{"formula": "MgZn3S2Se2(11-20) surface", "sg": "P3m1", "case": "4.0 Å thick", "xc": "PBE", "electron affinity [eV]": 3.28}
{"formula": "Si2CO2", "sg": "I-4m2", "case": "2D sheet, 2 layers thick", "xc": "PBE+D3(BJ)", "electron affinity [eV]": 4.43}
{"formula": "chalcopyrite MgSiN2", "sg": "I-42d", "case": "(110) surface, 9.8 Å film", "xc": "PW91", "electron affinity [eV]": 2.75}
{"formula": "antifluorite Li2S", "sg": "Fm-3m", "case": "(110) surface, 10.1 Å film", "xc": "WC", "electron affinity [eV]": 1.96}
{"formula": "Ta2O5", "sg": "Pmmn", "case": "(010) surface, 19.5 Å film", "measured": "Ta2O5 (phase not stated): electron affinity = 3.3 eV", "xc": "PBE", "electron affinity [eV]": 4.32}
{"formula": "KLiAu2S2", "sg": "Amm2", "case": "(010) surface, 8.8 Å film", "xc": "PBE", "remark": "doubtful: the cells may differ in a second way, such as a distortion that only some of them made, so their differences needn't come from the stated change", "electron affinity [eV]": 2.60}
{"formula": "HfO2", "sg": "P42/nmc", "case": "(100) surface, 3.6 Å film", "measured": "HfO2 (phase not stated): electron affinity = 2.5 eV", "xc": "LDA", "electron affinity [eV]": 2.66}
{"formula": "cubic ScN(001) surface", "case": "4.5 Å thick", "xc": "PBE", "electron affinity [eV]": 2.83}
{"formula": "magnesium cadmium telluride MgCd2Te3", "sg": "P3m1", "case": "(11-20) slab, 9.3 Å thick", "xc": "WC", "electron affinity [eV]": 3.87}
{"formula": "diamond cubic Si", "sg": "Fd-3m", "case": "(001) surface, 13.7 Å film, hydrogen-capped", "xc": "HSE06@PBE", "electron affinity [eV]": 3.61}
{"formula": "4H-SiC(10-10) surface", "sg": "P63mc", "case": "8.0 Å layer with hydrogen surface passivation", "xc": "HSE06@PBE", "electron affinity [eV]": 1.84}
{"formula": "Hg2Zn3S4Se(010) surface", "sg": "Imm2", "case": "4.0 Å thick", "xc": "SCAN", "electron affinity [eV]": 3.74}
{"formula": "zinc-blende GaAs", "sg": "F-43m", "case": "(110) surface, 18.4 Å film", "measured": "electron affinity = 4.07 eV (single crystal, (110) face, photoelectric threshold minus gap)", "xc": "r2SCAN", "electron affinity [eV]": 3.98}
{"formula": "In6Te2SSe3", "case": "2D sheet", "xc": "PBE", "remark": "doubtful", "electron affinity [eV]": 4.30}
{"formula": "Te8S(100) surface", "sg": "C2", "case": "14.7 Å thick", "xc": "HSE06@PBE", "electron affinity [eV]": 3.97}
{"formula": "GaAl2P2As(010) surface", "sg": "Imm2", "case": "11.8 Å thick", "xc": "PBE+D3(BJ)", "electron affinity [eV]": 4.13}
{"formula": "metacinnabar (HgS)", "case": "(110) slab, 16.6 Å thick", "xc": "r2SCAN", "electron affinity [eV]": 5.22}
{"formula": "SnSO4", "sg": "Pnma", "case": "2D sheet, 2 layers thick", "xc": "LDA", "electron affinity [eV]": 4.54}
{"formula": "cubic GaP(110) surface", "case": "9.7 Å thick", "measured": "electron affinity = 3.74 eV ((110) face, photoemission ionisation energy less the band gap)", "xc": "MS2", "electron affinity [eV]": 4.34}
{"formula": "Al3NPAs(11-20) surface", "sg": "P3m1", "case": "7.3 Å thick", "xc": "HSEsol", "electron affinity [eV]": 3.72}
{"formula": "AgBiCl4", "case": "sheet", "xc": "HSE06@PBE", "electron affinity [eV]": 4.24}
{"formula": "SnGeSeTe", "sg": "Pm", "case": "2D sheet, 2 layers thick", "xc": "rev-vdW-DF2", "remark": "doubtful", "electron affinity [eV]": 4.89}
{"formula": "rhombohedral MoS2", "case": "2D sheet, 3 layers thick", "measured": "MoS2 (P63/mmc): electron affinity = 4 eV", "xc": "r²SCAN+D3(BJ)", "remark": "doubtful", "electron affinity [eV]": 4.34}
{"formula": "indium gallium phosphide In2GaP3", "sg": "Imm2", "case": "(100) slab, 8.0 Å thick", "xc": "HSE06@PBE", "electron affinity [eV]": 3.70}